Crystal & Space group & System & Functional & Remark & Result & observed \\
\hline
NbScO4 & P-4m2 & - & PBE0 & - & calculated E_gap 4.0 eV & NbScO4 (P2/c): optical gap 4.8 eV (from a fit with excitons, not a Tauc plot, at room temperature, by diffuse reflectance, on a powder) \\
Be3CaO8 & R-3 & - & HSE06@PBE & - & calculated minimum direct band gap 4.669 eV & - \\
WO3 & Pm-3m & - & r2SCAN & - & unit-cell edge length a 3.808 angstrom; mass per unit volume 6.973 g cm⁻³; average distance from each atom to its closest neighbor 1.904 angstrom; distance from tungsten to the closest atom in its first coordination shell 1.904 angstrom; longest W bond length in the first coordination shell 1.904 angstrom & a = 3.772 Å (powder); WO3 (P21/c): density 7.16 g/cm³ (specific gravity) \\
Sn3CuAu2 & P-3m1 & +2% strain along the [1-100] axis, no transverse cell relaxation & r2SCAN & - & calculated E_gap 0.0 eV & - \\
AlW3C2 & P6_3/mmc & -0.8% strain applied along the [0001] axis & PBEsol & - & calculated E_gap 0.0 eV & - \\
Cd2MgSeTe2 & Cm & +3% strain applied along the [010] axis & PBE & - & mean atomic volume 34 Å3/atom & - \\
GaInSeTe & Ima2 & - & PET-MAD-S 1.6 (machine-learned potential) & - & mean atomic volume 29 Å3/atom & - \\
AlInO3 & C2/m & - & MACE-MPA-0 (machine-learned potential) & - & lowest optical phonon frequency at Γ (imaginary shown as negative) 78.74 cm-1 & - \\
Pb4SeTe3 & R-3m & +3% strain along the [11-20] axis, no transverse cell relaxation & rev-vdW-DF2 & - & energy difference ΔE with respect to the unstrained lattice 6.502 meV per atom; applied uniaxial stress (σ > 0 for tension) 1.965 GPa & - \\
MoCsH3 & Pm-3m & - & PBE & doubtful & mean atomic volume 15 Å3/atom & - \\
Ti4S7Se & R3m & - & PBE & doubtful & modulus of rigidity (Hill average) 26.41 GPa; Hill-averaged Young's modulus 65.89 GPa; C11 82.10 GPa; C12 26.30 GPa; C13 20.83 GPa; C33 91.36 GPa & - \\
ZnSnMg2O4 & I4mm & - & PBEsol & - & electron effective mass m* 0.31 m_0 & - \\